## ZnFeTi4 (P4/mmm, no. 123), neutral Fe-site vacancy (V(Fe)), 24-atom cell, from the pure elements
optB86b-vdW results
remark: doubtful: it includes the strain energy of another functional's geometry
E_f: 1.78 eV

## CuAu (Pm-3m, no. 221)
MACE-MPA-0 (machine-learned potential) results
atomic volume: 15.1 Å3/atom
expt.: CuAu (P4/mmm): volume 14.39 Å³/atom (diffraction)

## monoclinic tantalum ditelluride (C2/m, no. 12), Bi on the Te site (Bi(Te)) (site 3 of 3), 1 in 18
r2SCAN+SOC results
average DOS within approximately ±0.4 eV of the Fermi level: 0.405 states/eV per atom

## Zn7Ir3 (110) surface (C2/m, no. 12), 14.7 Å film
TASK results
work function: 4.10 eV

## RuMn2C6N6 (P-31m, no. 162), neutral N-site vacancy (V(N)), 30-atom cell
GW (G0W0@HSE06) results
remark: doubtful
calculated widest DOS gap near the Fermi level E_F: 3.408 eV
calculated occupied-unoccupied gap: 3.408 eV

## MoVSn2S8 (P3m1), Br substituting for S (site 2 of 8), 1 in 32
mBEEF results
remark: doubtful: the average over energy may be far from the value at the Fermi level itself, and can even change the other way
degree of spin polarisation around E_F: 34.66 %

## NiMgSi (P4/nmm, no. 129), neutral native Mg interstitial (Mg(i)), 48-atom cell, from the pure elements
r2SCAN+rVV10 results
remark: doubtful: a label or description may not fit the structure that was computed
E_f: 1.10 eV

## MgAu8Al2 (P-1), neutral Au vacancy (13-fold site), 33-atom cell
HISS results
average DOS within approximately ±0.4 eV of the Fermi level: 0.207 states/eV per atom